Calculations on Rb2SiAs2 in Ibam with hybrid DFT (HSE06) yield a computed energy band gap of 1.71 eV.
With hybrid DFT (HSE06), we obtain for Mg2CdS3 in Fdd2 a computed Eg^dir of 3.57 eV and a computed energy gap including spin-orbit interaction of 3.55 eV.
Calculations on TlMoO2(PO4) in Fddd with DFT (r2SCAN) yield a volumetric mass density of 5.25 g cm⁻³, a decomposition energy (negative if stable) of -15 meV/atom and an E_coh of 5.20 eV/atom.
With r2SCAN+rVV10, we obtain for Sb4Se3 in R-3m a shear modulus μ of 21 GPa and an E of 54 GPa.
With DFT (r2SCAN), we obtain for Fe7Co2 (10-10) in P-3m1 an E_surf of 2.77 J/m².
With DFT (r2SCAN), we obtain for pyrochlore Tl2Mn2O7 (remark: the magnetic order is undecided) a maximum atomic magnetic moment μ_max of 2.56 μB, a magnetic polarization J of 0.57 T and an energy change from FM to the most stable non-FM ordering of 5 meV per magnetic atom. When it is measured, the ordered moment is 2.91 μB (for Mn, neutron diffraction) and the saturation magnetisation is 0.4 T.
With r2SCAN+rVV10, we obtain for cubic germanium telluride in Fm-3m a volumetric mass density of 6.33 g cm⁻³ and an E_coh of 3.30 eV/atom. Measurements on it find a density of 6.14 g/cm³ (halite). Measurements on GeTe (R3m) find a cohesive energy of 589 kJ/mol (heats of formation).
With HSE06, of the electrons alone, at long wavelengths, we obtain for Sr4Nb2O9 in P21/c a birefringence magnitude of 0.064 and an optical index n of 1.961.
With DFT (r2SCAN), we obtain for Zr5Al3N in P6_3/mcm (wavelength: 920, thickness: 10) a lowest principal plasma energy of 1.86 eV, a ratio of the two largest principal plasma energies (smaller/larger) of 0.46, a R at 920 nm of 57 %, a plasmonic figure of merit −ε′/ε″ at 920 nm of 0.00, a perceptual lightness L* of 77 and an a* of 1.
With hybrid DFT (HSE06), we obtain for InCr3Tc2Se8 in R-3m a computed Eg^dir of 0.51 eV.
With an optimally tuned hybrid, we obtain for Nd3AgSiS7 in P6_3 (remark: 4f levels left out) a computed energy band gap of 2.99 eV.
Calculations on Mn2Te3O8 in C2/c with r2SCAN+U yield a bulk elastic modulus of 43 GPa.
With DFT (r2SCAN), we obtain for silver nitrate in R3c a V/N of 12.6 Å³/atom. In the lab, AgNO3 (Pbca) shows a volume of 12.97 Å³/atom (diffraction).
With linear response in r2SCAN, we obtain for PmAl3 in P6_3/mmc an electron-phonon coupling constant of 0.29.
Calculations on Pt4SeS3 in P-4m2 with r2SCAN+rVV10 yield an enthalpy of formation of -0.46 eV/atom.
Calculations on YTiSbO6 in Pna2_1 with r2SCAN with the gap of HSE06, with independent particles yield a thin-film extinction coefficient (k) at λ = 532 nm of 0.00 and a film n at 532 nm of 2.12.
Calculations on Zr5Sn3O in P6_3/mcm (spin-restricted) with DFT (r2SCAN) yield a shear modulus μ of 67.2 GPa and an E of 172 GPa.
Calculations on YCuTe2 in P2/m with r2SCAN+rVV10 yield a κL along a at room temperature (BTE, r2SCAN) of 1.43 W/m-K, a r2SCAN lattice thermal conductivity κL in the b direction at room temperature from the phonon Boltzmann equation of 2.86 W/m-K, a phonon thermal conductivity along the c axis at room temperature from r2SCAN Boltzmann transport calculations of 2.00 W/m-K, a phonon MFP at 50% of cumulative κL at room temperature from the Boltzmann transport equation with r2SCAN of 37.2 nm, a r2SCAN-BTE orientationally averaged lattice thermal conductivity at room temperature in the isotopically pure limit of 2.11 W/m-K and a r2SCAN BTE 4ph share of heat-carrying phonon scattering at room temperature of 21.5 %.
With DFT (r2SCAN), we obtain for YCuSn2 in P4/nmm an enthalpy of formation of -0.48 eV/atom.
Calculations on o-zirconium(IV) nitride with DFT (r2SCAN) yield a volumetric mass density of 6.62 g cm⁻³ and an E_coh of 6.91 eV/atom. Experiment gives Zr3N4 (cubic (c-Zr3N4), I-43d) a density of 7.15 g/cm³.
With r2SCAN, from the optical spectrum, we obtain for beta-MgPd3 a Drude plasma frequency of 6.10 eV.
With r2SCAN+rVV10, we obtain for mercuric chromate (112) in Cmcm (spin-restricted) an ionization energy of 7.45 eV.
Calculations on Cu2InAlSe4 in I-4 with derived from AMSET without the carriers' screening of phonons (r2SCAN's bands fitted to HSE06's, with spin-orbit coupling), and from the phonons' Boltzmann equation (r2SCAN+rVV10) yield a dimensionless figure of merit at 600 K, optimised over electron concentration, with the phonon thermal conductivity scaled from 300 K of 0.153.
Calculations on TbPt2Sn in P6_3/mmc with r2SCAN with the coupling to phonons yield a r2SCAN Sommerfeld coefficient of 5.44 mJ/(mol K²).